Compound & Space group & System & Theory & Remark & Result & measured \\
\hline
YAlO$_2$S & #99 & - & DSH & - & theoretical minimum direct band gap 5.435 eV & - \\
spinel CdIn$_2$O$_4$ & #227 & +0.5% [001] uniaxial strain & r2SCAN & - & theoretical minimum direct band gap 1.626 eV & - \\
NaIn$_3$P$_2$Te$_2$ & #115 & - & vdW-DF3-opt1 & - & theoretical minimum direct band gap 0.310 eV & - \\
K$_4$IBrCl$_2$F$_4$ & #38 & biaxially strained by -1.5% in the (001) plane & r2SCAN & - & theoretical minimum direct band gap 2.350 eV & - \\
LiI$_2$ & #2 & - & HSE06 & - & theoretical minimum direct band gap 2.421 eV & - \\
LuTaS$_4$ & #15 & +1.5% [001] uniaxial strain & HSE06 & - & theoretical minimum direct band gap 1.423 eV; E$_{strain}$ 1.967 meV/atom; uniaxial normal stress (compression negative) 2.002 GPa & - \\
InGaB$_2$N$_4$ & #38 & +2.4% [010] uniaxial strain & DD-RSH-CAM & - & theoretical minimum direct band gap 3.462 eV & - \\
Cu2InGaO4 & Pnnm & - & HSE06 & - & theoretical minimum direct band gap 2.140 eV & - \\
Rb$_2$KInI$_4$ & #10 & - & HSE06 & - & theoretical minimum direct band gap 3.709 eV & - \\
PbTi$_2$SnO$_6$ & #38 & biaxially strained by +2.4% in the (001) plane & DD-PBE0 & - & theoretical minimum direct band gap 2.352 eV & - \\
InAl$_4$AsSb$_4$ & #160 & +0.75% [11$\bar{2}$0] uniaxial strain & HSE03 & - & theoretical minimum direct band gap 0.348 eV & - \\
BeCd$_2$O$_3$ & #44 & biaxially strained by -2.4% in the (001) plane & WC & - & theoretical minimum direct band gap 0.467 eV & - \\
CsAgPdO$_2$ & #12 & constrained to the CsKPdO$_2$ lattice & HISS & - & theoretical minimum direct band gap 1.217 eV & - \\
Rb4HgP2 & R-3m & - & HSE06 & - & theoretical minimum direct band gap 1.499 eV; harmonic mean of the directional hole effective masses 1.978 m_0; shear modulus (VRH average) 7.46 GPa; Hill-averaged Young's modulus 19.29 GPa; elastic constant C$_{11}$ 26.72 GPa; elastic constant C$_{12}$ 9.79 GPa & - \\
BeAl$_2$SiN$_4$ & #121 & - & HISS & - & theoretical minimum direct band gap 5.454 eV & - \\
CdZn5S4Se2 & P3m1 & +1.12% shear strain between [11-20] and [1-100] & DD-RSH-CAM+SOC & - & theoretical minimum direct band gap 2.167 eV & - \\
Li$_2$PbGeS$_4$ & #121 & - & GLLB-SC & - & theoretical minimum direct band gap 4.002 eV & - \\
Cd$_2$HgSeTe$_2$ & #8 & shear strain of +1.12% between the [001] and [010] directions & LAK & - & theoretical minimum direct band gap 0.586 eV & - \\
SnMgTe$_2$ & #156 & - & LDA & doubtful: the gap is so narrow that the bands may be crossed or inverted & theoretical minimum direct band gap 0.331 eV & - \\
HfO2 & Pmn21 & +2.25% shear strain between [100] and [010] & evGW0@PBEsol & - & theoretical minimum direct band gap 6.109 eV & unstrained HfO2 (monoclinic, P21/c): smallest direct gap = 5.61 eV (powder, 300 K, diffuse reflectance) \\
montroydite (HgO) & #62 & biaxially strained by -1% in the (001) plane & HSE06+D3 & - & theoretical minimum direct band gap 3.040 eV; E$_{strain}$ 0.883 meV/atom; direction-averaged in-plane stress σ$_{ip}$ (positive for tension) -0.764 GPa & - \\
CdInAsS & #160 & -1.5% [0001] uniaxial strain & WC & doubtful: the gap is so narrow that the bands may be crossed or inverted & theoretical minimum direct band gap 0.073 eV & - \\
CsAgH$_2$I$_4$ & #97 & - & r2SCAN & - & theoretical minimum direct band gap 1.436 eV & - \\
Hf$_5$S$_3$Se$_5$Te$_2$ & #156 & biaxially strained by +4.5% in the (0001) plane & SOGGA & doubtful: the gap is so narrow that the bands may be crossed or inverted & theoretical minimum direct band gap 0.302 eV & - \\
alpha-AgGaO$_2$ & #166 & -3% [1$\bar{1}$00] uniaxial strain & PBEsol & - & theoretical minimum direct band gap 1.760 eV & unstrained AgGaO2 (β, cristobalite structure, Pna21): band gap = 2.18 eV \\
Sr$_2$SnO$_4$ & #64 & at 5 GPa & SCAN+rVV10 & - & theoretical minimum direct band gap 4.029 eV & Sr2SnO4 (Cmce) at ambient pressure: optical gap = 4.6 eV (roughly, at an unstated temperature, by optical absorption) \\
ordered Ba$_{0.25}$Sr$_{0.75}$O & #221 & biaxially strained by +2% in the (001) plane & mBJ & - & theoretical minimum direct band gap 3.973 eV & - \\
K$_3$Tl$_2$InO$_6$ & #12 & - & r2SCAN & - & theoretical minimum direct band gap 1.726 eV & - \\
Ba$_2$AuAs & #160 & - & evGW0@r²SCAN & - & theoretical minimum direct band gap 1.202 eV & - \\
Zn$_2$GeO$_4$ & #122 & constrained to the Zn$_2$SiO$_4$ lattice & HSE06 & - & theoretical minimum direct band gap 4.144 eV & unstrained Zn2GeO4 (R-3): band gap = 4.68 eV \\
ordered In$_{0.2}$Al$_{0.8}$P & #44 & shear strain of +6.75% between the [100] and [001] directions & PBEsol & - & theoretical minimum direct band gap 1.298 eV & - \\
tetragonal SiS$_2$ & #122 & - & LDA & - & theoretical minimum direct band gap 2.712 eV & - \\